First-principles data

W2C (P-31m) by MACE-MPA-0 (machine-learned potential) → volume 12.7 Å³ per atom
BrCl2CsSn perovskite (P4/mmm), (001)-plane biaxial strain: +2% by r2SCAN meta-GGA → volume 37.6 Å³ per atom
Fe5Co3 (Cmmm) by EAM (force field) → volume 11.4 Å³ per atom
Ga3AlSb4 (Cm), -1.2% biaxial strain in the (001) plane by DFT (PBEsol) → volume 28.3 Å³ per atom
Au3KS2 (C2/m) by PET-MAD-S 1.6+D3(BJ) (machine-learned potential) (remark: doubtful: it relaxed to a cell whose proportions differ from the given one's by over 8%) → volume 24.0 Å³ per atom
CHfN4Zr4 (R3m), (0001)-plane biaxial strain: -3% by PET-MAD-S 1.6 (machine-learned potential) → volume 11.8 Å³ per atom
rhombohedral graphite (C) (R-3m) by r2SCAN+rVV10 → volume 8.7 Å³ per atom [observed: volume = 8.74 Å³/atom (diffraction)]
CrO6Sr2Ti (P4/mmm) by SevenNet-0 (machine-learned potential) → volume 12.0 Å³ per atom
Sb (Pm-3m), at 1 GPa by DFT (PBEsol) → volume 28.9 Å³ per atom [observed: Sb (Pm-3m) at ambient pressure: volume = 31.55 Å³/atom (diffraction)]
ordered W0.5Mo0.5B2 (P-6m2) by DFT (PBEsol) → volume 9.0 Å³ per atom
AsMg2Te2 (P6_3/mmc), external pressure of 1.5 GPa by DFT (PBEsol) → volume 23.8 Å³ per atom
CCrN3Ti3 (Cm), -3% uniaxial strain parallel to [001] by DFT (PBEsol) → volume 9.0 Å³ per atom